[GFN1-xTB (tight binding)] 4H-CGe, relaxed from P63mc polymorph 2: GH = 108.7 GPa, Young's modulus (Voigt–Reuss–Hill average) = 265.9 GPa, E − E(P3m1) = 1.07 meV/atom, VRH Poisson's ratio = 0.223, empirically predicted hardness HV = 16.42 GPa
[GLLB-SC] ordered Bi2S1.5Te1.5, two-dimensional structure, both in-plane lattice constants changed by +0.8%: hole eff. mass (directional harmonic avg.) = 0.291 m_e
[PBEsol] Al5RuW2 [P4/mmm]: cell volume per atom = 14.7 Å³ per atom
[r2SCAN+rVV10] SrSnS3 [Pnma], +1.5% uniaxial strain along [100]: computed VBM–CBM gap = 1.07 eV
[PBE] BaO6SnTi2 [Amm2]: formation energy = -2.65 eV per atom
[GFN1-xTB (tight binding)] NV [P6_3/mmc], biaxially strained by +0.5% in the (0001) plane: cell volume per atom = 7.8 Å³ per atom; vs experiment: unstrained NV (Fm-3m): volume 8.79 Å³/atom (diffraction)
[PBEsol] ordered Ga0.5Al0.5N [P3m1], in the unit cell of InAlN2: static dielectric constant κ = 12.4
[GFN1-xTB (tight binding)] h-BN [P6_3/mmc]: GH = 79.68 GPa, Young's modulus (Voigt–Reuss–Hill average) = 197.6 GPa, E − E(R3m) = -0.32 meV/atom; vs experiment: Young's modulus 84 GPa (hexagonal, ceramic, hot-pressed, parallel direction); BN (zincblende, F-43m): shear modulus 410 GPa (ceramic, resonance ultrasound spectroscopy with micromechanics correction)
[PBE] ordered Si0.5Ge0.5O2 [P2_1], biaxially strained by +3% in the (001) plane: computed lowest direct bandgap = 4.250 eV
[LDA] Nb6Zn7 [R-3m], -4.5% (0001) biaxial strain, out-of-plane dimension fixed: average distance from each atom to its closest neighbor = 2.486 Å, shortest Zn–neighbor distance in the first coordination shell = 2.345 Å, longest Zn–neighbour distance in the first coordination sphere = 2.861 Å
[LDA] AsCuTe2 [P-4m2]: computed VBM–CBM gap = 0.00 eV
[PBE] ordered Ta0.5Nb0.5C [P-6m2]: cell length a = 3.145 Å, c = 10.73 Å, density ρ = 10.76 g/cm³, average distance from each atom to its closest neighbor = 2.227 Å
[PET-OMat-S+D3(BJ) (machine-learned potential)] O5Se2Si2Y2 [I4/mmm], external pressure of 4 GPa: cell volume per atom = 13.4 Å³ per atom
[PBE+D3(BJ)] AlB3N4 [P-6m2] (remark: doubtful): formation energy = -0.54 eV per atom
[BLYP] GeMgN2 [R3m]: GH = 61.27 GPa, Young's modulus (Voigt–Reuss–Hill average) = 154.6 GPa, C11 = 200.6 GPa, C12 = 73.38 GPa, C13 = 40.75 GPa, C33 = 263.9 GPa
[r²SCAN] C4Si3W [P3m1]: cell volume per atom = 11.0 Å³ per atom